When Zr₈Sc (P6/mmm) is calculated with r²SCAN+SOC, the N(E) within ~0.2 eV of EF is 0.591 states/eV per atom. When HfNbPtS6 (P3m1) is calculated with SCAN+rVV10, the N(E) within ~0.2 eV of EF is 0.261 states/eV per atom. We ran r2SCAN meta-GGA on Co₂ZrY (P4/mmm) (remark: doubtful) and found that its magnetization M is 0.3 Bohr magnetons per atom. When NpSi₃ (P4/mmm) (+2.4% biaxial strain in the (001) plane) is calculated with OFR2, the magnetization M is 0.0 Bohr magnetons per atom. When Hg₄SSe₂Te (R3m) (-0.75% biaxial strain in the (10-10) plane) is calculated with r2SCAN meta-GGA, the lattice constant a is 4.423 Å, the c is 42.87 Å, the density is 7.747 g/cm^3, the mean NN distance is 2.652 Å, the d_max from Te to its first coordination shell is 2.826 Å and the lattice strain Δd/d0 of the (10-10) planes is 0.913 %. We ran r²SCAN+D3(BJ) on TiAsS₄ (P2/m) and found that its lattice constant a is 5.730 Å, its unit cell dimension b is 3.408 Å, its c is 6.087 Å, its density is 3.506 g/cm^3, its mean NN distance is 2.426 Å and its β (conventional cell) is 90.56 degrees. When Na2TlPO4 (I-42m) is calculated with HSE06 hybrid DFT, the calculated band gap is 4.8 eV. We ran HSE06 hybrid DFT on MoNb₅ (Cmmm) and found that its N(E) within ~0.2 eV of EF is 0.972 states/eV per atom. When AlCoNbLi (P-43m) is calculated with DFT-LDA, the calculated band gap is 0.0 eV. We ran r2SCAN meta-GGA on Ni₃Co₃Fe (Cm) (remark: doubtful: it includes the strain energy of another functional's geometry) and found that its E_f is 0.0 eV per atom. When oP10-FeB₄ (+1% uniaxial strain along [010]) is calculated with OFR2, the cell volume per atom is 7 Å3/atom. Experimentally, unstrained FeB4 (Pnnm) has a volume of 7.28 Å³/atom (diffraction). When SnGe₆Se₃Te₄ (R3m) is calculated with r²SCAN+rVV10, the lattice constant a is 4.108 Å, the c is 74.30 Å, the density is 5.973 g/cm^3 and the mean NN distance is 2.778 Å. We ran r²SCAN+D3(BJ) on C₂H₈FN₄O₄P (Cc) (-0.8% uniaxial strain along [001]) and found that its cell volume per atom is 9 Å3/atom. Experiment gives unstrained C2H8FN4O4P (Cc) a volume of 9.40 Å³/atom (120 K, diffraction). We ran DFT (PBEsol) on Ru₅Cu₃Ni (Imm2) (+1% biaxial strain in the (001) plane) and found that its cell volume per atom is 13 Å3/atom. When delafossite AlAgO₂ (R-3m) (+1.5% uniaxial strain along [11-20], other dimensions held) is calculated with DFT (PBEsol), the photon energy at which the absorption coefficient reaches 10 μm⁻¹ is 2.888 eV, the reflectivity R(λ = 589 nm) is 21.51 %, the n at 589 nm is 2.730, the imaginary refractive index (589 nm) is 0.000, the n at 193 nm is 0.937 and the imaginary refractive index (193 nm) is 0.810. We ran SCAN+rVV10 on AlGaSe₂ (I4/mcm) and found that its E_f is -0.6 eV per atom. We ran PET-OMat-S (machine-learned potential) on PbAlMn (P4/nmm) and found that its lowest ω_opt(Γ) (< 0 if imaginary) is 59.07 cm⁻¹. When NaBaAgSnS4 (I-4) is calculated with DFT (PBEsol), the lattice constant a is 7.060 Å, the c is 7.993 Å, the density is 4.295 g/cm^3 and the mean NN distance is 2.572 Å. When NaKFrP (P-3m1) is calculated with r2SCAN meta-GGA, the me* is 0.13 m0. When ScCaSeS (R3m) (on the lattice of CaYSeS) is calculated with r2SCAN meta-GGA, the mean NN distance is 2.795 Å and the mean Sc-site bond distance (CN = 6) is 2.782 Å. When RuMgO₄ (I4₁/amd) is calculated with DFT (PBEsol) (remark: doubtful: the gap is so narrow that the bands may be crossed or inverted), the calculated band gap is 0.0 eV. We ran HSE06 hybrid DFT on AlGa₃P₂As₂ (Fmm2) (+1% biaxial strain in the (100) plane) and found that its cell volume per atom is 22 Å3/atom. When Sr2CdH6 (I4/mmm) is calculated with DFT-LDA (remark: doubtful: the gap is so narrow that the bands may be inverted), the hole conductivity effective mass (directional harmonic mean) is 0.225 m0. We ran r2SCAN meta-GGA on GaS (R-3m) and found that its calculated band gap is 2.1 eV. When GaS (3-layer polytype, R-3m) is measured, the band gap is 2.55 eV (film, room-temperature photoluminescence).